[DFT-PBE] In4AlP3As2 in R3m, -1.6% biaxial strain in the (0001) plane: computed direct gap E_g,dir = 0.272 eV
[DFT-r2SCAN] Ta2NbCN2 in Pm: density = 11.73 g/cm^3, average nearest-neighbor distance = 2.089 Å, lattice constant a = 5.202 Å, lattice parameter b = 2.927 Å, c lattice constant = 5.279 Å, ∠(a, c) of the conventional cell = 119.4 deg
[SevenNet-l3i5 (machine-learned potential)] Ag2PdPbO4 in I-4m2: volume = 14 Å³/atom
[DFT-PBE] B3 magnesia: computed direct gap E_g,dir = 3.132 eV [lab value: MgO (Fm-3m): band gap 7.7 eV (approximate)]
[PBE+SOC] molybdenum disulphide, ultrathin sheet (remark: doubtful: the result may have an error that comes from the set-up or the analysis): electron effective mass = 0.46 m_e
[DFT-PBEsol] B2SbN in P-4m2: volume = 12 Å³/atom
[SevenNet-l3i5 (machine-learned potential)] BiRuFe2O6 in R3: lowest optical-branch frequency at the BZ center (negative for an imaginary mode) = 98.13 cm-1
[DFT-PBEsol] rock-salt LaSb in Fm-3m: volume = 34 Å³/atom [lab value: volume 33.93 Å³/atom (diffraction)]
[PET-OMat-S (machine-learned potential)] W3MoGe2Si6 in C2/m, -1% biaxial strain in the (100) plane: volume = 14 Å³/atom
[DFT-PBEsol] Pt5Ga3 in Cmmm, at 10 GPa: electronic density of states near the Fermi level (within about 0.2 eV) = 0.333 states/eV per atom
[PBE0@PBE] aluminium arsenate in P3121, +4.5% biaxial strain in the (0001) plane: computed E_g = 6.6 eV
[DFT-r2SCAN] Ti3V2N5 in R-3m, +3% uniaxial strain along [0001]: strain averaged over the two transverse directions = -0.761 %
[DFT-PBE] cubic cadmium(II) fluoride: electron effective mass = 0.38 m_e [lab value: electron mass 0.4 m_e]
[TPSS] GeSiO4 in C2221 (remark: doubtful: it includes the strain energy of another functional's geometry): ΔH_f = -2.2 eV/atom
[PET-OMat-S (machine-learned potential)] CsRbFe4As4 in Cmmm, -1.2% biaxial strain in the (100) plane: volume = 21 Å³/atom
[DFT (LDA)] Mo4Se5Te3 in Pm, -1.5% biaxial strain in the (001) plane: volume = 21 Å³/atom
[DFT-PBEsol] YSc4In3N8 in Pm: ΔH_f = -1.2 eV/atom
[DFT-HSE06] HgMg3S3Se in P3m1: computed direct gap E_g,dir = 2.177 eV
[DFT-r2SCAN] In in I-43d, -2% biaxial strain in the (001) plane (remark: doubtful: the k-mesh, or the interpolation on it, may be too coarse): electronic density of states near the Fermi level (within about 0.2 eV) = 0.466 states/eV per atom
[DFT-PBE] GaAl2AsSb2 in Pm, +1.5% shear strain between [010] and [100]: average nearest-neighbor distance = 2.578 Å, minimum first-shell distance around As = 2.492 Å, distance from As to its farthest first-shell neighbor = 2.584 Å
[HSEsol] Hf2ZrGeO8 in Pmm2: computed E_g = 2.2 eV
[SevenNet-0 (machine-learned potential)] Al2AsP in P3m1, +3% biaxial strain in the (10-10) plane, other dimensions held: lowest optical-branch frequency at the BZ center (negative for an imaginary mode) = 106.7 cm-1
[Stillinger-Weber (force field)] Hg2SSe in P3m1: volume = 27 Å³/atom
[DFT-PBE] Li2Zn2GaSb in Pm, -2.4% biaxial strain in the (001) plane: volume = 18 Å³/atom